First-principles data

According to MACE-MPA-0+D3(BJ) (machine-learned potential), ordered InTe0.5Se0.25S0.25 in Cm, monoclinic has a volume of 31.8 Å³/atom.
In experiments on GaAs (F-43m), the volume is 22.59 Å³/atom (diffraction). According to DFT (LDA), GaAs in Cmc2_1, orthorhombic has a volume of 22.3 Å³/atom.
At the PBE+D3(BJ) level, CdSn3O4 in Amm2, orthorhombic shows a volume of 17.2 Å³/atom.
According to optB88-vdW, ordered Hf0.5Zr0.5SeTe in Pm, monoclinic has a volume of 28.8 Å³/atom.
At the DFT-PBEsol level, Sn2GeSi in R3m shows a volume of 27.6 Å³/atom.
At the GFN1-xTB (tight binding) level, Pb6Sn2Se3Te5 in Amm2 shows a volume of 27.3 Å³/atom.
In the lab, MnO2 (P42/mnm) shows a volume of 9.30 Å³/atom (diffraction). At the PW91 level, beta-MnO2 in P42/mnm (remark: not the ground state) shows a volume of 9.5 Å³/atom.
When ScF3 (Pm-3m) is measured, the volume is 16.15 Å³/atom (300 K, diffraction). According to DFT (LDA), ScF3 in R-3c, rhombohedral (remark: doubtful) has a volume of 15.7 Å³/atom.
In the lab, Si (Fd-3m) shows a volume of 20.02 Å³/atom (diffraction). At the PET-MAD-S 1.6 (machine-learned potential) level, Si in Cmcm, orthorhombic shows a volume of 20.2 Å³/atom.
According to DFT-PBE, ordered CdTe0.5S0.5 in P-4m2, tetragonal has a volume of 30.9 Å³/atom.
According to DFT-PBEsol, Y2BiO2 in I4/mmm, tetragonal has a volume of 19.7 Å³/atom.
According to CHGNet 0.3.0 (machine-learned potential), ZrGe2SiO8 in Pm, monoclinic has a volume of 10.1 Å³/atom.
Experimentally, PdSn (Pnma) has a volume of 18.74 Å³/atom (diffraction). At the DFT-r2SCAN level, orthorhombic PdSn shows a volume of 19.5 Å³/atom.
According to DFT-r2SCAN, chalcopyrite ZnSnSb2 has a volume of 31.6 Å³/atom.
According to DFT-PBE, Mn2NiAg in P4/mmm, tetragonal has a volume of 14.5 Å³/atom.
At the DFT-PBEsol level, RuPt in P-6m2 shows a volume of 14.2 Å³/atom.
According to DFT-r2SCAN, Mg6SeSTe4 in Cm has a volume of 23.8 Å³/atom.
At the PET-OMat-S (machine-learned potential) level, ordered Al0.75In0.25P in P-43m, cubic shows a volume of 22.1 Å³/atom.
In the lab, CsCl (Pm-3m) shows a volume of 34.84 Å³/atom (diffraction). At the PBE+D3(BJ) level, CsCl in Pm-3m, cubic shows a volume of 35.9 Å³/atom.
According to DFT-PBEsol, Ba2ZrHfO6 in P4/mmm has a volume of 14.4 Å³/atom.
At the MACE-MPA-0 (machine-learned potential) level, ordered RuP0.5As0.5 in Pmc2_1, orthorhombic shows a volume of 14.7 Å³/atom.
At the DFT (LDA) level, Ge6Si3C in Cm, monoclinic shows a volume of 19.1 Å³/atom.
According to PET-OMAD-S (machine-learned potential), In5N2As3 in R3m has a volume of 22.7 Å³/atom.
At the GFN1-xTB (tight binding) level, ordered Ge0.25Sn0.625Si0.125 in R3m, rhombohedral shows a volume of 29.5 Å³/atom.
When ZrGeO4 (I41/a) is measured, the volume is 10.41 Å³/atom (diffraction). According to rigid-ion Morse (force field), ZrGeO4 in Cmmm, orthorhombic has a volume of 11.1 Å³/atom.
According to DFT-r2SCAN, In2PN in P-4m2 has a volume of 20.2 Å³/atom.
At the MACE-MPA-0+D3(BJ) (machine-learned potential) level, MgCd3Se2TeS in Pm shows a volume of 28.9 Å³/atom.
According to DFT-PBEsol, IrCo2Ag in Pmmm, orthorhombic has a volume of 13.1 Å³/atom.
According to PET-OMat-S (machine-learned potential), Ge2Sb2Te5 in P-1, triclinic has a volume of 32.1 Å³/atom.
At the MACE-MPA-0+D3(BJ) (machine-learned potential) level, In2GeSiO7 in Cm, monoclinic shows a volume of 12.7 Å³/atom.
When NaH2N (Fddd) is measured, the volume is 11.79 Å³/atom (diffraction). At the revPBE+D3(BJ) level, α-NaH2N in Fddd, orthorhombic (remark: doubtful: it relaxed to a cell whose proportions differ from the given one's by over 8%) shows a volume of 10.5 Å³/atom.
At the SevenNet-l3i5 (machine-learned potential) level, Te3Se in Im-3m shows a volume of 29.8 Å³/atom.